## KTiOF3 (Ama2)
r2SCANh results
calculated bandgap: 5.30 eV

## YAgS2 (P3m1)
HSE06 results
calculated bandgap: 3.14 eV

## Hf3ON3Cl (R-3m)
r2SCAN results
calculated bandgap: 2.27 eV

## ScNbO4 (I4_1/a)
HSE06 results
calculated bandgap: 3.63 eV
measured: ScNbO4 (monoclinic wolframite-type, P2/c): band gap 4.8 eV (powder, UV-vis diffuse reflectance)

## Cs2Se2S (Pmn2_1)
HSE06 results
calculated bandgap: 1.74 eV

## HfNbC2 (I4_1/amd)
HSE06 results
calculated bandgap: 0.00 eV

## Cs4SiTe4 (P-43n)
r2SCAN+rVV10 results
calculated bandgap: 2.30 eV

## MgAl3SiAs5 (C222_1)
HSE06 results
calculated bandgap: 2.00 eV

## HfW2N4 (Pnnm)
r2SCAN results
calculated bandgap: 0.00 eV

## SrThTa2O8 (C2)
HSE06 results
calculated bandgap: 5.77 eV

## Y3Zn2Al2Si4 (P6_3/mmc)
r2SCAN results
calculated bandgap: 0.00 eV

## AgAuSiSe3 (Cc)
HSE06 results
calculated bandgap: 2.32 eV

## SrSbO2Br (Cmcm)
r2SCAN results
calculated bandgap: 3.38 eV

## K5(O2)Br3 (Pcca)
HSE06 results
calculated bandgap: 3.23 eV

## TlMn4O8 (Cm)
r2SCAN results
calculated bandgap: 0.45 eV

## Rh2O3 (Pbcn)
DD-RSH-CAM with spin-orbit coupling results
calculated bandgap: 2.55 eV
measured: Rh2O3 (I, R-3c): band gap 1.4 eV